First-principles data

Crystal	Space group	System	observed	Functional	Remark	Result
Sc5TiN6	C2/m	(131) surface	-	r²SCAN	-	non-dissociative H<sub>2</sub> adsorption energy with the r2SCAN functional -0.09 eV
SiB3	Imma	Bi on Si's site	-	the study of a defect (r2SCAN, against HSE06's band edges)	-	ΔH<sub>f</sub> of the defect at E<sub>F</sub> = E<sub>VBM</sub> + E<sub>g</sub>/2 in its most favorable growth limit 1.45 eV
InHf<sub>2</sub>	I4/mcm, tetragonal	(201) facet	-	r2SCAN+rVV10	-	surface formation energy 1.88 J m⁻²
Cd2GeSe4	I-4	-	-	r2SCAN+rVV10	-	shear modulus 18 GPa; Young's modulus 47 GPa
cubic double perovskite AlSr<sub>2</sub>SbO<sub>6</sub>	-	-	-	r²SCAN	no self-trapped carrier was found	stabilization energy due to electron self-trapping 0.00 eV; electron self-trapping energy at a metal or metalloid site 0.00 eV
Ca<sub>2</sub>Sb<sub>2</sub>S<sub>5</sub>	P2<sub>1</sub>/c, monoclinic	neutral sulfur vacancy	-	r2SCAN+rVV10	-	total magnetic moment change ΔM upon vacancy formation 0.00 μ_B
Rh<sub>3</sub>TiZr<sub>2</sub>	Immm, orthorhombic	(001) facet	-	PET-MAD, on structures that it relaxed and DFT didn't	on (001), with the saddle 0.45 eV below the gas	MLIP activation barrier E<sub>a</sub> for CO dissociation from the gas phase at MLIP-optimized geometries 0.00 eV
MgAg<sub>2</sub>GeTe<sub>4</sub>	I-4, tetragonal	-	-	r2SCAN+rVV10	-	density ρ 5.43 g/cm^3; energy above the lowest-energy combination of other phases 23 meV atom⁻¹; atomization energy per atom 3.05 eV/atom
BaGaF5	P212121	-	-	r²SCAN	-	ε<sub>∞</sub> (r2SCAN) 2.33
V<sub>3</sub>CAs	Cmcm, orthorhombic	compare: mixture	volume 12.21 Å³/atom (diffraction)	LDA	-	V<sub>LDA</sub> 11.44 A^3/atom; formation energy in the local density approximation -0.608 eV/atom
HgAs	P-3m1, trigonal	-	-	optB86b-vdW	-	density ρ 8.31 g/cm^3
RbC<sub>3</sub>O<sub>3</sub>	C2/m, monoclinic	-	-	derived from HSE06, and from the study of self-trapping (r2SCAN+rVV10, with the carrier's self-interaction removed), with any spin-orbit correction	-	theoretical E<sub>g</sub> (incl. any SOC shift) − STH level depth 0.45 eV
NbSiO4	I41/amd	-	-	r²SCAN	-	bulk modulus B<sub>0</sub> 218 GPa
Ta<sub>36</sub>B<sub>24</sub>F	P4/m, tetragonal	NM calculation	-	r²SCAN	-	density ρ 14.76 g/cm^3; atomization energy per atom 7.85 eV/atom; DOS at E<sub>F</sub> 0.261 per eV per atom
RhNbSi	Pnma, orthorhombic	(112) facet	-	r²SCAN	-	work function φ 4.59 eV
Nb<sub>4</sub>Tl<sub>4</sub>O<sub>13</sub>	R3m, rhombohedral	-	-	r2SCAN+rVV10	-	density ρ 7.79 g/cm^3; atomization energy per atom 5.75 eV/atom; DOS at E<sub>F</sub> 0.036 per eV per atom